PbZrO3 (space group R-3c) / DD-r2SCANH / calculated smallest direct gap: 4.381 eV
HfFeIrIn (space group F-43m), (110) biaxial strain, ε = +2.4% / r²SCAN / density of states within about 0.2 eV of the Fermi level: 0.214 states/eV per atom / mean Fermi velocity: 2.021 10⁵ m/s / energy relative to the unstrained cell: 20.54 meV/atom / mean in-plane stress, positive in tension: 8.139 GPa
Zr2CN (space group Pmma) / r²SCAN / density of states within about 0.2 eV of the Fermi level: 0.368 states/eV per atom
BN (space group P-6m2) / vdW-DF-cx (remark: doubtful: it includes the strain energy of another functional's geometry) / energy relative to the P63/mmc structure: -0.67 meV/atom
Ti3Mo2Si2C7 (space group R3m), (0001) biaxial strain, ε = -1.5% / GGA-PBEsol / volume: 11.8 Å³ per atom
Sc2NbZn (space group P4/mmm), lattice parameters set to Sc2ZrZn values / BLYP / density of states within about 0.2 eV of the Fermi level: 1.060 states/eV per atom / mean Fermi velocity: 2.791 10⁵ m/s
InSbNAs (space group R3m) / GGA-PBEsol / volume: 21.9 Å³ per atom
Si5C (space group Cm) / HSE / density of states within about 0.4 eV of the Fermi level: 0.039 states/eV per atom
YAgCu (space group I4mm) / GGA-PBEsol / density of states within about 0.2 eV of the Fermi level: 0.422 states/eV per atom / mean Fermi velocity: 5.649 10⁵ m/s / shear modulus (Hill average): 31.56 GPa / Young's modulus (Hill average): 84.81 GPa / elastic constant C11: 109.4 GPa / elastic constant C12: 73.88 GPa
Mo2TaVC2 (space group Cm) / HSE / volume: 12.3 Å³ per atom
Li2HgCl4 (space group I-42m), under an applied pressure of 0.5 GPa / r²SCAN (remark: without LO-TO splitting) / highest zone-center phonon frequency: 365 cm⁻¹
BaRh2Sn (space group R-3m), -0.75% uniaxial strain along [0001] / DFT-LDA / density of states within about 0.2 eV of the Fermi level: 0.719 states/eV per atom / mean Fermi velocity: 4.279 10⁵ m/s
TiRhCuAl (space group F-43m) / HSE / bulk modulus: 176 GPa
Mg3ZnO4 (space group P-6m2) / LAK / calculated smallest direct gap: 3.452 eV
MgCu2Ga (space group Fm-3m) / PET-OMAD-S (machine-learned potential) / shear modulus (Hill average): 25.21 GPa / Young's modulus (Hill average): 69.35 GPa / elastic constant C11: 101.3 GPa / elastic constant C12: 88.60 GPa / elastic constant C44: 57.12 GPa / Poisson's ratio (Hill average): 0.376
B2Al5As4Sb3 (space group R3m) / N12 / formation energy: 0.08 eV per atom
Ag2Ga2SeSTe2 (space group C2), +1% biaxial (001) strain at constant perpendicular cell length / MACE-MPA-0 (machine-learned potential) / energy relative to the unstrained cell: 1.560 meV/atom / mean in-plane stress, positive in tension: 0.880 GPa
YScCu2O2Te2 (space group P4mm) / HSE / calculated smallest direct gap: 2.041 eV
Nb2VMo (space group C2) / SOGGA / volume: 15.7 Å³ per atom
CuPS3 (space group P4_2/mnm), under an applied pressure of 8 GPa / r²SCAN (remark: doubtful: two programs disagree under PBEsol) / lattice constant c: 14.89 Å [expt.: CuPS3 (P42/mnm) at ambient pressure: a = 5.256, c = 15.066 Å (X-ray diffraction)]
LiSr2CuO4 (space group P4/mmm) / PBEsol+U / volume: 12.9 Å³ per atom
Ca2SeTe (space group R-3m) / DD-RSH-CAM / calculated band gap: 2.84 eV
ScPd2Ag (space group P4/mmm) / PET-OMat-S (machine-learned potential) / volume: 16.7 Å³ per atom
WAlSeS3 (space group Amm2) / r²SCAN / formation energy: -0.60 eV per atom